Calculated properties

Within r2SCAN+D4, hcp Hf (P63/mmc) is found to have a modulus of elasticity in shear (isotropic) of 62.3 GPa, a polycrystalline elastic modulus E of 157 GPa, an aggregate Poisson's ratio of 0.264, a C11 of 194 GPa, a C12 of 72.9 GPa and a C13 of 65.9 GPa. As measured, it has a shear modulus of 56 GPa (hcp), a Young's modulus of 138 GPa (hcp), a Poisson's ratio of 0.26 (293 K), a C11 of 181 GPa (experimental value quoted from Landolt-Börnstein), a C12 of 77.2 GPa (single crystal, 298 K) and a C13 of 66.1 GPa (single crystal, 300 K).